First-principles data

crystal, space group, system, measured, theory, remark, computed Eg [eV]
tetragonal YNbO4, -, -, YNbO4 (C2/c): band gap 4.4 eV (transmittance), HSE06, -, 5.46
ZnZrTa, "Cmme, No. 67", -, -, r²SCAN, doubtful, 0.00
Ga2Al2P3Sb, "P3m1, No. 156", -, -, MN15-L, -, 0.29
rock-salt BaO, "Fm-3m, No. 225", -, band gap 4.0 eV (rocksalt), LDA (VWN), -, 1.91
ZnSiN2, "R3m, No. 160", at 5 GPa, -, PBEsol+U, -, 1.18
BeZn5Te6, "P3m1, No. 156", -, -, HSE06, -, 2.38
Mn3Pt2, P4/mmm, +1% uniaxial strain along [100], -, PBEsol, not the ground state; doubtful, 0.00
TiPtCuIn, "F-43m, No. 216", -, -, r²SCAN, -, 0.00